Simulation summary

Formula	Space group	Case	Theory	Calculated smallest direct gap [eV]	lab value
SnGe5Se2Te4	Cm	+1% uniaxial strain along [001]	DFT-PBE	0.568	-
matlockite PbFCl	-	-2.25% biaxial strain in the (001) plane, other dimensions held	DFT-HSE06	4.663	unstrained PbFCl (P4/nmm): band gap = 5.2 eV (single crystal, reflection spectroscopy)
Zn3InAlO6	R3m	-0.5% biaxial strain in the (0001) plane	HSEsol	2.974	-
In3GaP4	Amm2	-	MS2	1.023	In0.75Ga0.25P (P63mc): band gap = 1.6 eV (nanostructure, 10 K, photoluminescence assigned to band-to-band emission)
La2ScAlO6	P4/mmm	at 4 GPa	DFT-HSE06	4.364	-
GeS	R3m	-	AM05	0.323	GeS (Pnma): smallest direct gap = 1.7 eV (single crystal, 20 K, photoreflectance)
W3Se5S	-	2D sheet, +1% biaxial strain in its plane	GFN1-xTB (tight binding)	1.918	-
CsRbSr2Cl6	Amm2	+1% biaxial strain in the (001) plane	HSE06@PBE	6.585	-
SnPtSSe3	P3m1	-	r²SCAN+rVV10	1.321	-
SrFCl	P63/mmc	on the lattice of SrFBr	DFT-PBE	5.429	-
AlBiO4	P3_121	-	HSE06@PBE	2.843	-
Ga4TeSe3	P3m1	+1.2% uniaxial strain along [11-20]	PBE+D3(BJ)	0.409	-
AuScTe2	P-3m1	-	DFT-HSE06	1.168	-
ZrTiO4	Pmn2_1	-1.5% biaxial strain in the (001) plane	HSEsol	3.683	unstrained ZrTiO4 (alloy, Pbcn): band gap = 3.65 eV (diffuse reflectance at room temperature)
Ti2CO2	I-4m2	+2% uniaxial strain along [100]	DFT-HSE06	1.834	-
MgTe	P6_3mc	at 3 GPa	DFT-r2SCAN	3.390	MgTe (F-43m) at ambient pressure: band gap = 3.5 eV (quoted in the Experimental column of Table 1)
GaAlO3	Cm	+1.6% biaxial strain in the (001) plane	HSE06@PBE	4.615	GaAlO3 (alloy, R-3c): band gap = 6.45 eV (film, XPS energy-loss onset)
Li7NbO6	R3	+1% biaxial strain in the (0001) plane	DFT-PBE	3.965	-
GeHfO3	Pm-3m	-	HSE06@PBE	3.036	-
Y2NAs	P3m1	on the lattice of La2NAs	PBE0	2.099	-
ZnPbO2	P4mm	-1% uniaxial strain along [100]	HSE06@PBE	3.060	-
CdI2	-	2D sheet	DFT-r2SCAN	3.135	-
YAl3N4	P3m1	on the lattice of ScAl3N4	revPBE	2.720	-
K2S2O4ClF	Pm	-3% uniaxial strain along [100]	HSE06@PBE	2.607	-